Cs2AuF [#166]; HSE06 hybrid DFT; computed energy gap 2.90 eV
CdSiO3 [#167]; HSE06 hybrid DFT; computed energy gap 4.51 eV; vs experimental value: CdSiO3 (P21/c): band gap = 5.1 eV (powder, 10 K, synchrotron UV-VUV luminescence excitation edge)
Li4ZnWN4 [Pmmn]; r2SCAN meta-GGA; computed energy gap 3.39 eV
Mg6Al6Ge4S19 [#6]; HSE06 hybrid DFT; computed energy gap 2.59 eV
(AsI3)(PI3) [#146]; HSE06 hybrid DFT; computed energy gap 2.65 eV
Zn3PI3 [P31]; HSE06 hybrid DFT; computed energy gap 3.05 eV
ordered Cs0.5K0.5NaTe [#99]; HSE06 hybrid DFT; computed energy gap 2.74 eV
K(NO2)(SO4) [P3]; HSE06 hybrid DFT; computed energy gap 1.96 eV
Ca2(CN2)F2 [#164]; HSE06 hybrid DFT; computed energy gap 5.34 eV
Pb2CrS2Br2 [#139]; HSE06 hybrid DFT; computed energy gap 1.44 eV
RbCl [Pm-3m]; HSE06 hybrid DFT; computed energy gap 6.33 eV; vs experimental value: RbCl (NaCl type, Fm-3m): band gap = 8.2 eV
Ba3MoO3N2 [#42]; r2SCAN+rVV10; computed energy gap 2.42 eV
AsSeCl [#14]; HSE06 hybrid DFT; computed energy gap 2.16 eV
MgPdSn [F-43m]; r2SCAN meta-GGA; computed energy gap 0.00 eV
K3P4F3 [#10]; r2SCAN meta-GGA; computed energy gap 1.14 eV
InTeCl [Pmn21]; HSE06+D3; computed energy gap 2.90 eV